According to HSE, rhombohedral sodium yttrium sulfide (NaYS2) (R-3m) (P = 2 GPa) has a computed smallest direct gap of 4.077 eV.
At the PET-OMAD-S (machine-learned potential) level, trigonal C4 Mo1 Si3 (P3m1) shows an elastic constant C44 of 83.11 GPa, a Poisson's ratio (Hill average) of 0.273, a longitudinal speed of sound in a polycrystal of 9.171 km/s, a transverse speed of sound in a polycrystal of 5.123 km/s and an elastic Debye temperature of 765.7 K.
According to rev-vdW-DF2, D019 Ti3In (remark: doubtful: it includes the strain energy of another functional's geometry) has a formation energy of -0.15 eV/atom.
According to LDA, monoclinic aluminum orthoniobate (AlNbO4) (C2/c) has a lowest optical phonon at the zone centre (negative if imaginary) of 171.9 cm⁻¹.
According to GGA-PBEsol, tetragonal Al1 In2 P2 Sb1 (I-4m2) has an elastic constant C13 of 48.91 GPa, an elastic constant C33 of 82.37 GPa, an elastic constant C44 of 34.23 GPa, a Poisson's ratio (Hill average) of 0.301, a Vickers hardness (empirical estimate) of 4.319 GPa and a longitudinal speed of sound in a polycrystal of 4.650 km/s.
According to GGA-PBEsol, CsCl-type RhIn (Pm-3m) (remark: without LO-TO splitting) has a highest zone-center phonon frequency of 179 cm-1.
At the GGA-PBEsol level, gallium mononitride (GaN) (biaxial ε_∥ = -1.6%, (11-20) plane) shows a static dielectric constant of 10.1. Experimentally, unstrained GaN (wurtzite, P63mc) has a static permittivity of 8.9.
At the LDA level, tetragonal Ge1 Si2 Sn1 (P-4m2) (biaxial ε_∥ = -1%, (001) plane) (remark: doubtful: the gap is so narrow that the bands may be crossed or inverted) shows a computed smallest direct gap of 0.214 eV.
According to PW91, muriate of potash (KCl) has a hole mass (harmonic mean over directions) of 1.650 m_e.
According to GGA-PBEsol, TiWRuC (P-6m2) (remark: without LO-TO splitting) has a highest zone-center phonon frequency of 684 cm-1.
According to GGA-PBEsol, MgGeN2 (R3m) (+2.4% biaxial strain in the (0001) plane) has a strain normal to the (0001) plane of -0.933 %.
At the PET-OMat-S (machine-learned potential) level, trigonal Ti1 W2 (P-3m1) shows a formation energy of -0.07 eV/atom.
According to BKS (force field), β-cristobalite silicon(IV) oxide (I-42d) (+2.25% biaxial strain parallel to (001), zero out-of-plane strain) (remark: doubtful) has an energy relative to the unstrained cell of 18.68 meV/atom and a mean in-plane stress, positive in tension of 7.526 GPa.
At the r2SCAN+SOC level, antifluorite dilithium selenide shows a volume of 17.9 Å³/atom. In the lab, it shows a volume of 18.05 Å³/atom (diffraction).
According to r²SCAN, hexagonal Hf1 Mo1 N2 (P-6m2) (remark: doubtful) has a phonon-limited resistivity at 300 K of 76.1 μΩ cm.
At the LAK level, tetragonal titanium trialuminide (TiAl3) (P4/mmm) shows a density of states within about 0.2 eV of the Fermi level of 0.664 states/eV per atom.
At the GFN1-xTB (tight binding) level, diamond (carbon) shows a volume of 5.6 Å³/atom. In experiments on C (Fd-3m), the volume is 5.67 Å³/atom (323 K, diffraction).
At the GGA-PBE level, cubic Al2 Ti1 (Fm-3m) shows a volume of 19.9 Å³/atom. Measurements on Al2 Ti1 (Cmmm) find a volume of 16.09 Å³/atom (diffraction).
At the GFN1-xTB (tight binding) level, Cu2ICl (P-4m2) shows a mean electron effective mass of 0.28 m_e.
At the GGA-PBEsol level, tetragonal C1 N3 Zr4 (P4/mmm) shows a density of states within about 0.2 eV of the Fermi level of 0.313 states/eV per atom.
At the GGA-PBEsol level, zincblende boron monophosphide (F-43m) shows a volume of 11.6 Å³/atom. As measured, it has a volume of 11.77 Å³/atom (diffraction).
According to PET-OMat-S+D3(BJ) (machine-learned potential), tetragonal BaO2 (I4/mmm) (at 7.5 GPa) has a volume of 15.5 Å³/atom. Measurements on BaO2 (I4/mmm) at ambient pressure find a volume of 16.33 Å³/atom (diffraction).
At the GGA-PBEsol level, zinc-blende GaAs (F-43m) (+1.2% uniaxial strain along [110]) shows a lowest optical phonon at the zone centre (negative if imaginary) of 263.8 cm⁻¹, a mean lattice thermal conductivity at 300 K of 35.54 W/(m K) and a mean lattice thermal conductivity at 300 K with a single isotope of each element of 36.26 W/(m K). Experimentally, unstrained GaAs (F-43m) has a thermal conductivity of 46 W/(m K) (typical value).
At the GGA-PBEsol level, beta-potassium bismuth disulfide (using the TlBiS2 cell parameters) shows a mean electron effective mass of 0.24 m_e.
At the GGA-PBEsol level, rhombohedral C1 Hf2 P1 (R3m) shows a volume of 18.9 Å³/atom.
According to SevenNet-0 (machine-learned potential), rhombohedral Cl1 O3 Rb1 (R3m) has a shear modulus (Hill average) of 7.48 GPa, a Young's modulus (Hill average) of 19.37 GPa, an elastic constant C11 of 36.94 GPa, an elastic constant C12 of 15.71 GPa, an elastic constant C13 of 11.71 GPa and an elastic constant C33 of 13.31 GPa.
At the HSE06@PBE level, CaAlSiH (P3m1) (-1% biaxial strain in the (0001) plane) shows a computed band gap of 0.82 eV.
According to LDA, 2H-CuGaO2 (P63/mmc) has a mean electron effective mass of 0.47 m_e.
According to GGA-PBE, cubic cadmium(II) sulfide (F-43m) (biaxial ε_∥ = -0.75%, (111) plane) has a volume of 25.7 Å³/atom. In experiments on unstrained CdS (F-43m), the volume is 24.81 Å³/atom (diffraction).
At the GGA-PBEsol level, TaNb2 (Fd-3m) shows a Drude plasma energy (mean over directions) of 4.365 eV, a resistivity times mean free path, ρλ (mean over directions) of 12.80 10⁻¹⁶ Ω m², a Poisson's ratio (Hill average) of 0.354, a longitudinal speed of sound in a polycrystal of 4.972 km/s, a transverse speed of sound in a polycrystal of 2.362 km/s and an elastic Debye temperature of 301.4 K.
At the r²SCAN level, trigonal niobium hemicarbide (Nb2C) (P-3m1) shows a formation energy of -0.62 eV/atom. In experiments on Nb2C (phase not stated), the formation enthalpy is -45.4 kcal/mol (298 K).
At the GGA-PBE level, cubic Ba1 Li1 (Pm-3m) shows a volume of 43.1 Å³/atom.